compound  space group  system  functional  remark  result  lab value
WMoO6  P21/m  -1.5% uniaxial strain along [001]  PBE  -  strain energy per atom 1.560 meV atom⁻¹; uniaxial stress (tension positive) -2.055 GPa  -
ordered Sc0.8Al0.2N  I4/mmm  at 5 GPa  r2SCAN  -  lowest optical-branch frequency at the BZ center (negative for an imaginary mode) -51.42 1/cm  -
FeBr2  -  sheet  PBE  -  net spin moment 1.3 μ_B/atom  -
GeSi7  I-42m  -  PBEsol  -  effective mass of electrons 0.32 m0  -
As1 B1 N1 P1  P3m1  -  r2SCAN  -  computed E_gap 0.0 eV  -
ordered Cd0.25Hg0.75S  P3m1  -  PBEsol  doubtful  ΔH_f -0.3 eV atom⁻¹  -
C2 Nb1 Si1  P63mc  -  SevenNet-0 (machine-learned potential)  doubtful: it relaxed to a cell whose proportions differ from the given one's by over 8%; without LO-TO splitting  maximum zone-center phonon frequency (no LO-TO splitting) 782 1/cm  -
cubic CsCdCl3  Pm-3m  -  PBEsol  -  a 5.209 Å; volumetric mass density 4.132 g/cm3; mean nearest-neighbour (NN) spacing 2.820 Å; distance from chlorine to the closest atom in its first coordination shell 2.604 Å; distance from chlorine to the furthest atom in its first coordination sphere 2.604 Å  a = 5.2 Å (diffraction); CsCdCl3 (P63/mmc): density = 3.96 g/cm³ (single crystal, measured density)
Ge3 N8 Zr3  C2  -1% biaxial strain in the (100) plane  B3LYP  -  computed lowest direct band-gap energy E_dir 3.162 eV  -
natrite (Na2CO3)  -  -  PBEsol  -  effective mass of electrons 0.62 m0  -
O9 Sr3 Ti2 Zr1  P-3m1  +3% uniaxial strain along [0001]  LDA  -  computed lowest direct band-gap energy E_dir 2.306 eV  -
Al1 Bi1 O6 Sc2  R3  -  LDA  -  volumetric mass density 6.273 g/cm3; mean nearest-neighbour (NN) spacing 1.986 Å; a 5.344 Å; lattice parameter c 13.54 Å; average Bi-site bond length (6 nearest neighbors) 2.377 Å  -
Al1 In1 O3  Cm  -2% biaxial strain in the (001) plane  PBE0@PBE  -  computed lowest direct band-gap energy E_dir 4.360 eV  -
Ta1 Ti1  Cmmm  -1.6% uniaxial strain along [100]  revPBE  -  volume 18 Å³/atom  -
SnSSe  C2/m  +1% uniaxial strain along [010], other dimensions held  PBE0@PBE  -  computed E_gap 2.0 eV  SnSSe (alloy, P-3m1): band gap = 1.59 eV (nanostructure, diffuse reflectance)
LaPt3Ga2  P6/mmm  +3% biaxial strain in the (0001) plane  WC  -  volume 19 Å³/atom  -
ordered Si0.25Ge0.75  P-4m2  +3.6% biaxial strain in the (001) plane  r2SCAN  -  volume 23 Å³/atom  -
As1 Br1 Hg2  P3m1  -  r2SCAN  -  computed E_gap 0.0 eV  -
C7 Si5  Amm2  at 1 GPa  rev-vdW-DF2  -  near-Fermi-level density of states (DOS, window half-width ≈ 0.4 eV) 0.240 states/eV per atom  -
B3 Ir2  C2/m  +1.5% uniaxial strain along [001]  PBE  -  volume 10 Å³/atom  -
ilmenite NaNbO3  -  -  PBEsol  -  computed lowest direct band-gap energy E_dir 4.141 eV  NaNbO3 (Pbcm): smallest direct gap = 4.45 eV (295 K, spectroscopic ellipsometry)
Al1 As1 Ga1 P1  Cm  -1.5% uniaxial strain along [100]  PBEsol  -  volume 21 Å³/atom  -
ordered GeS1.25Se0.75  P3m1  +3.6% shear strain between [1-100] and [0001]  PBE+D3(BJ)  -  mean nearest-neighbour (NN) spacing 2.464 Å; distance from selenium to the closest atom in its first coordination shell 2.524 Å; distance from selenium to the furthest atom in its first coordination sphere 2.547 Å  -
C3 Si1  P-4m2  -2% biaxial strain in the (001) plane  RPBE  without LO-TO splitting  maximum zone-center phonon frequency (no LO-TO splitting) 1052 1/cm  -
C2 Ta1 Zr1  Pmm2  -  PBE  -  volume 13 Å³/atom  -
La2NF2Br  P-6m2  -  PET-MAD-S 1.6 (machine-learned potential)  -  bulk modulus B 75 GPa  -
GeSSe  -  sheet, -1% biaxial strain in its plane  PBEsol  doubtful: the k-mesh, or the interpolation on it, may be too coarse  lowest optical-branch frequency at the BZ center (negative for an imaginary mode) 87.95 1/cm  -
C2 Ge2 Si3 Sn1  Pmm2  +1.2% biaxial strain in the (100) plane  PET-MAD-S 1.6 (machine-learned potential)  doubtful: it relaxed to a cell whose proportions differ from the given one's by over 8%  strain energy per atom 2.610 meV atom⁻¹; direction-averaged in-plane stress σ_ip (positive for tension) 2.258 GPa  -
perovskite RbCoF3  -  -  PBEsol  -  volume 14 Å³/atom  -
As1 Bi1 Ca3 O7  I4mm  -  PBE+D3(BJ)  -  ΔH_f -2.0 eV atom⁻¹  -
La3 O6 Ti1  P-62m  -  WC  -  computed E_gap 0.0 eV  -
Pb1 S1 Sn1 Te1  P4/mmm  at 2 GPa  revTPSS  -  volume 28 Å³/atom  -